Calculated properties

According to DFT-PBEsol, Pd4CuIn (P3m1) has a volume of 15.2 Å³ per atom.
According to MS2, C40 WSi2 has a volume of 13.3 Å³ per atom. In the lab, WSi2 (I4/mmm) shows a volume of 13.48 Å³/atom (diffraction).
At the vdW-DF2 level, TiSi2S6 (P-31m, trigonal) shows a volume of 19.0 Å³ per atom.
At the DFT (LDA) level, AgSrAs (P4/nmm, tetragonal) shows a volume of 22.8 Å³ per atom. Experiment gives AgSrAs (P63/mmc) a volume of 24.55 Å³/atom (diffraction).
According to DFT-PBEsol, half-Heusler NbIrGe (F-43m) (-3% uniaxial strain along [111]) has a volume of 17.4 Å³ per atom. In the lab, unstrained NbIrGe (Pnma) shows a volume of 15.52 Å³/atom (diffraction).
According to MACE-MPA-0 (machine-learned potential), MgZnO2 (Pmn21) (-0.8% biaxial strain in the (001) plane) has a volume of 12.7 Å³ per atom.
At the DFT-r2SCAN level, Li3AgBr3I (Cm) shows a volume of 27.9 Å³ per atom.
At the DFT-PBEsol level, CuMnAs (P4/nmm, tetragonal) (-1% biaxial strain parallel to (001)) (remark: not the ground state) shows a volume of 13.2 Å³ per atom.
According to MS0, Mg2Hg2Te3Se (Fmm2, orthorhombic) has a volume of 32.4 Å³ per atom.
At the SevenNet-l3i5 (machine-learned potential) level, Rb2AuBr (R-3m, rhombohedral) shows a volume of 44.6 Å³ per atom.
According to MACE-MPA-0 (machine-learned potential), luzonite (Cu3AsS4) (uniaxially strained by +3% along [100]) has a volume of 18.7 Å³ per atom. Measurements on unstrained Cu3AsS4 (Pmn21) find a volume of 18.27 Å³/atom (diffraction).
At the DFT-PBEsol level, Nb5Pb (Cmmm, orthorhombic) shows a volume of 18.4 Å³ per atom.
At the DFT-PBEsol level, BeZnTe2 (R3m, rhombohedral) (remark: doubtful: it relaxed to a cell whose proportions differ from the given one's by over 8%) shows a volume of 24.9 Å³ per atom.
According to DFT-HSE06, Ba6NaCd2In3 (Immm, orthorhombic) (+2% biaxial strain parallel to (010)) has a volume of 40.7 Å³ per atom.
According to PET-OMat-S (machine-learned potential), Nb3Ta2Mo (Amm2) has a volume of 17.8 Å³ per atom.
According to HSEsol, wurtzite CdSe (P63mc, hexagonal) (-2% biaxial strain parallel to (10-10)) has a volume of 27.4 Å³ per atom. As measured, unstrained CdSe (P63mc) has a volume of 28.05 Å³/atom (diffraction).